{"formula": "AgInGeS4", "sg": "I-4", "xc": "HSE06", "calculated band gap Eg [eV]": 2.71}
{"formula": "SrSi4O9", "sg": "P321", "xc": "HSE06", "calculated band gap Eg [eV]": 6.63}
{"formula": "Rb2CaHgF6", "sg": "P21/m", "xc": "HSE06", "calculated band gap Eg [eV]": 4.39}
{"formula": "Mg3Ga2Se6", "sg": "C2", "xc": "HSE06", "calculated band gap Eg [eV]": 2.80}
{"formula": "CsKHf4Sb4ON", "sg": "P4/mmm", "xc": "r2SCAN", "calculated band gap Eg [eV]": 0.00}
{"formula": "MgWO4", "sg": "Cmmm", "xc": "r2SCAN+U", "calculated band gap Eg [eV]": 1.99, "observed": "MgWO4 (wolframite, P2/c): band gap 4.06 eV (direct, optical absorption)"}
{"formula": "PaOI3", "sg": "C2/m", "xc": "r2SCAN+rVV10", "calculated band gap Eg [eV]": 1.14}
{"formula": "Ca3Mn2O5", "sg": "R-3m", "xc": "HSE06", "calculated band gap Eg [eV]": 4.15}
{"formula": "GeSe", "sg": "P213", "xc": "r2SCAN", "calculated band gap Eg [eV]": 1.38, "observed": "GeSe (Pnma): band gap 1.0 eV (single crystal, optical absorption)"}
{"formula": "ZnTiTeO6", "sg": "P312", "xc": "r2SCAN", "calculated band gap Eg [eV]": 2.65}
{"formula": "La12BiNb3O28", "sg": "Pm", "xc": "HSE06", "calculated band gap Eg [eV]": 3.78}
{"formula": "Ta2Bi", "sg": "P4/nmm", "xc": "rev-vdW-DF2", "calculated band gap Eg [eV]": 0.00}
{"formula": "EuBi11O11(SO3)6F", "sg": "P1", "xc": "HSE06", "calculated band gap Eg [eV]": 0.59}
{"formula": "Cd(OH)Cl", "sg": "R-3m", "xc": "r2SCAN+rVV10", "calculated band gap Eg [eV]": 0.00}
{"formula": "Cs5BiHfO3", "sg": "Cmc21", "xc": "r2SCAN+rVV10", "remark": "without spin-orbit coupling", "calculated band gap Eg [eV]": 0.08}
{"formula": "Mg8Zn3GaSe12", "sg": "Cm", "xc": "HSEsol", "calculated band gap Eg [eV]": 1.05}